Task: estimate the TPSS result for marcasite-type RuTe2 (uniaxially strained by +1.2% along [100]).
Answer: computed band gap 0.30 eV
In the lab, unstrained RuTe2 (phase not stated) shows a band gap of 0.25 eV.

Q: What does LDA give for Cd5S4Se in Immm (on the lattice of Sn5S4Se)?
A: The computed band gap is 0.00 eV.

Task: estimate the PBEsol result for La1 O6 V2 Y1 in Pmn2_1 (+4.5% shear deformation between [001] and [100]).
Answer: computed band gap 0.00 eV

Q: What does HSE06@PBE give for Ga4 In1 N6 Y1 in Cm (remark: doubtful: the step to a band edge, which was taken from another method's bands, may not hold here)?
A: The computed band gap is 2.44 eV.

Q: What does WC give for LaAsIn2O6 in P-3m1?
A: The computed band gap is 1.12 eV.

Task: estimate the HSE06 result for BaGaSnH in P3m1.
Answer: computed band gap 0.69 eV

Q: What does PBEsol give for K2 O6 Ta1 V1 in P4/mmm (remark: doubtful: the gap is so narrow that the bands may be crossed or inverted)?
A: The computed band gap is 0.08 eV.

Q: What does HSE06@PBE give for Ag1 H8 Li2 N4 Na1 in C2 (uniaxially strained by +2.4% along [001])?
A: The computed band gap is 3.50 eV.

Task: estimate the vdW-DF result for Co2 Zr1 in Fd-3m (in the unit cell of ZrW2).
Answer: computed band gap 0.00 eV

Task: estimate the r2SCAN result for CoAs in Cmc21.
Answer: computed band gap 0.00 eV
Experiment gives CoAs (Pnma) a band gap of 0 eV (a metal, no gap).

Task: estimate the B3LYP+D3(BJ) result for rock-salt LiCl ((110) plane strained biaxially by +4.5%, remaining dimensions unchanged).
Answer: computed band gap 7.72 eV
When unstrained LiCl (NaCl structure, Fm-3m) is measured, the band gap is 9.3 eV.

Q: What does PBE0@PBE give for 2H-SiC in P63mc (-1% biaxial strain in the (0001) plane)?
A: The computed band gap is 3.75 eV.
As measured, unstrained SiC (2H, P63mc) has a band gap of 3.3 eV.